{"formula": "ordered InAs0.875Sb0.125", "sg": "#115", "xc": "GGA-PBEsol", "remark": "without LO-TO splitting", "highest Γ-point phonon frequency [cm^-1]": 217}
{"formula": "Zn4SSe2Te", "sg": "#121", "xc": "r2SCAN meta-GGA", "cell volume per atom [A^3/atom]": 23}
{"formula": "PdS6Br2", "sg": "P-1", "case": "+1% uniaxial strain along [001]", "xc": "SOGGA11-X", "computed minimum direct energy gap [eV]": 4.024}
{"formula": "2H-BaNiO3", "sg": "#194", "case": "(0001) in-plane biaxial strain of -2%", "xc": "HSE06 hybrid DFT", "ε_⊥ (normal to the (0001) plane) [%]": 0.527}
{"formula": "CrBiSe2", "sg": "#166", "case": "keeping the CrBiS2 lattice", "xc": "GGA-PBEsol", "net magnetic moment μ [μ_B/atom]": 0.0}
{"formula": "In", "sg": "Im-3m", "xc": "GGA-PBEsol", "cell volume per atom [A^3/atom]": 26, "experimental value": "In (I4/mmm): volume 25.49 Å³/atom (diffraction)"}
{"formula": "Nb4Ga4BiSb3", "sg": "#107", "xc": "r2SCAN meta-GGA", "formation enthalpy [eV/atom]": -0.2}
{"formula": "Hf6RhGa2", "sg": "P-62m", "case": "on the lattice of Hf6RhSn2", "xc": "r2SCAN meta-GGA", "mean NN distance [Å]": 2.839, "mean bond length between the Ga site and its 9 nearest neighbours [Å]": 2.984}
{"formula": "Cu7Ag", "sg": "#225", "xc": "GGA-PBEsol", "formation enthalpy [eV/atom]": 0.1}
{"formula": "LaMnIn5", "sg": "#123", "case": "(100) in-plane biaxial strain of -1%", "xc": "rMS-RPBEl", "net magnetic moment μ [μ_B/atom]": 0.4}
{"formula": "Zr2Ga3", "sg": "Cmcm", "xc": "GGA-PBEsol", "lowest optical phonon frequency at Γ (imaginary shown as negative) [cm^-1]": 39.88}
{"formula": "Mn2Mg5Ga", "sg": "#55", "xc": "r2SCAN meta-GGA", "net magnetic moment μ [μ_B/atom]": 0.9}
{"formula": "NbPd2", "sg": "Immm", "xc": "r2SCAN meta-GGA", "d_max from Nb to its first coordination shell [Å]": 2.832}
{"formula": "U3Ru2NiAl3", "sg": "#189", "xc": "MACE-MPA-0 (machine-learned potential)", "formation enthalpy [eV/atom]": -0.4}
{"formula": "CdI2-type SiS2", "sg": "#164", "xc": "r2SCAN meta-GGA", "computed minimum direct energy gap [eV]": 2.325}
{"formula": "Heusler TiRu2Ga", "xc": "vdW-DF-cx", "cell volume per atom [A^3/atom]": 14}
{"formula": "Cd3HgSSe3", "sg": "Pm", "xc": "HSE06 hybrid DFT", "cell volume per atom [A^3/atom]": 28}
{"formula": "InGa3PSb3", "sg": "Amm2", "case": "+3% biaxial strain in the (100) plane, other dimensions held", "xc": "r2SCAN meta-GGA", "total energy per atom referenced to zero strain [meV per atom]": 19.64, "mean in-plane stress (negative in compression) [GPa]": 3.525}
{"formula": "Rb2AgYF6", "sg": "Fm-3m", "xc": "HSE06 hybrid DFT", "computed minimum direct energy gap [eV]": 5.075, "median photon energy of the optical transitions [eV]": 16.10}
{"formula": "CsKSe", "sg": "P4/nmm", "xc": "HSE06 hybrid DFT", "computed band gap [eV]": 2.9}
{"formula": "Pd2ZrPb3", "sg": "#42", "xc": "HSE06 hybrid DFT", "Debye characteristic temperature from elastic data [K]": 170.1}
{"formula": "FeAg2Cu3Sn6", "sg": "#156", "xc": "MVS", "net magnetic moment μ [μ_B/atom]": 0.2}
{"formula": "Ti5Pb3", "sg": "P63/mcm", "xc": "HSE06 hybrid DFT", "density of states N(E) averaged over approximately E_F ± 0.4 eV [states/eV per atom]": 0.520}
{"formula": "rock-salt CdO", "case": "(001) in-plane biaxial strain of +2%", "xc": "r2SCAN meta-GGA", "density of states N(E) averaged over approximately E_F ± 0.2 eV [states/eV per atom]": 0.060, "total energy per atom referenced to zero strain [meV per atom]": 6.400, "mean in-plane stress (negative in compression) [GPa]": 3.863}